Calculated properties

With r2SCAN, we obtain for Ge substituting for Si (site 1 of 3) in Ca2Pt3ZnSi4 in C222 (1 out of 12) a unit-cell parameter a of 5.882 Å, a lattice parameter b of 5.903 Å, a unit-cell edge length c of 10.10 Å, an average bond length at the dopant site (4 nearest neighbors) of 2.490 Å and a volume change per atom of 0.684 %. With r2SCAN, we obtain for Sn5Ge2Si5 in Pm a unit-cell parameter a of 7.313 Å, a lattice parameter b of 4.194 Å, a unit-cell edge length c of 10.35 Å and a β angle of the conventional unit cell of 90.12 °. With GW (G0W0@r²SCAN), we obtain for MgAs2P2 in P21/c a calculated VBM–CBM gap of 0.8 eV. With BEEF-vdW, we obtain for a neutral Nb self-interstitial in ordered Ta0.25Nb0.75As0.125P0.875 in Pm (cell size N_atoms = 32) a calculated ε(lowest unoccupied) − ε(highest occupied) of 0.000 eV. Calculations on the (010) Ga5NPAs3 surface in Cm (3.8 Å thick film) with PBEsol yield an EA of 3.6 eV. Calculations on neutral F at an interstitial site in ordered Y2Se2.5Te0.5 in C2/m (cell size N_atoms = 30) with HSE06 (remark: doubtful: a missing or small moment may come from starting with too little spin, or none) yield a calculated largest eigenvalue gap in the neighborhood of the Fermi level of 1.268 eV and a calculated ε(lowest unoccupied) − ε(highest occupied) of 0.000 eV. With MACE-MPA-0 (machine-learned potential), we obtain for ScPd4Au5 in P-1 a mean atomic volume of 17 Å³/atom. Calculations on a neutral vacancy on the Si sublattice (site 2 of 5) in GeSi8C3 in Pmm2 (48 atoms per supercell, pure elements as reference) with HSE06 (remark: doubtful: it includes the strain energy of another functional's geometry) yield a formation energy of 1.3 eV. Calculations on IrNi3B2 in C2/m with SevenNet-l3i5 (machine-learned potential) (remark: doubtful: it relaxed to a cell whose proportions differ from the given one's by over 8%) yield a mean atomic volume of 10 Å³/atom. Calculations on the (001) K2Ag2GeS4 surface in Fddd (5.2 Å thick film) with LDA (remark: doubtful: it includes the strain energy of another functional's geometry) yield a specific surface energy of 0.3 J/m^2. Calculations on Rh substituting for Si in Co2HfSi2 in I4/mmm (1 out of 10) with HSE06 yield a substitutional energy of 2.3 eV. Calculations on a neutral vacancy on the B sublattice in Pd6Ag2B in Fm-3m (36 atoms per supercell, pure elements as reference) with MACE-MPA-0 (machine-learned potential) yield a formation energy of 1.7 eV. With r²SCAN+rVV10, we obtain for the (001) CoGa2 surface in Cmcm (17.2 Å thick film) an E_vac − EF of 4.4 eV. Calculations on neutral F at an interstitial site in RbMgIrCl6 in P312 (cell size N_atoms = 27) with HSE06 yield a net spin magnetic moment per cell of 1 Bohr magnetons. With LDA+U+SOC, we obtain for lead iron tantalate in I4/m (remark: not the ground state) a maximum local spin moment of 4.267 Bohr magnetons and a maximum absolute m_orb over all atomic sites of 0.018 Bohr magnetons. When Pb2FeTaO6 (alloy, R3m) is measured, the ordered moment is 3.08 μB (for Fe, 10 K, neutron powder diffraction). With evGW0@r²SCAN, we obtain for Au substituting for W in strontium tungstate in C2/c (1 out of 4) (remark: doubtful) a calculated largest eigenvalue gap in the neighborhood of the Fermi level of 1.903 eV. Calculations on the (110) Y2IrIn surface in P4/mmm (9.7 Å thick film) with HSE06 yield an E_vac − EF of 3.5 eV. Calculations on ordered Hg0.4Zn0.6Se0.2Te0.8 in Cm with HSE06 yield a calculated largest eigenvalue gap in the neighborhood of the Fermi level of 0.542 eV and a calculated ε(lowest unoccupied) − ε(highest occupied) of 0.542 eV. With PBEsol, we obtain for the (100) VPtGa surface in I4mm (9.7 Å thick film) a density of states within about 0.2 eV of the Fermi energy of 0.596 states/eV per atom. With TM, we obtain for As substituting for Te (next to 2 Cd and 2 Hg) in ordered Cd0.625Hg0.375Se0.75Te0.25 in P1 (1 out of 4) a calculated ε(lowest unoccupied) − ε(highest occupied) of 0.000 eV. Calculations on ordered CaZnSi0.5Ge0.5 in P-6m2 with rMS-RPBEl (remark: doubtful: the average over energy may be far from the value at the Fermi level itself, and can even change the other way) yield a density of states within about 0.4 eV of the Fermi energy of 0.260 states/eV per atom. Calculations on W substituting for Mo in TiVMo2O10 in P4 (1 out of 4) with PBEsol yield a net spin magnetic moment per cell of 1.996 Bohr magnetons and a maximum local spin moment of 0.790 Bohr magnetons. With PBEsol, we obtain for the (010) MgNiIn surface in Pnma (4.3 Å thick film) a specific surface energy of 1.0 J/m^2. Calculations on Ni substituting for Au (4-fold site) in BaAu2GaAl in Cmme (1 in 12) with PBEsol yield a density of states within about 0.4 eV of the Fermi energy of 0.558 states/eV per atom.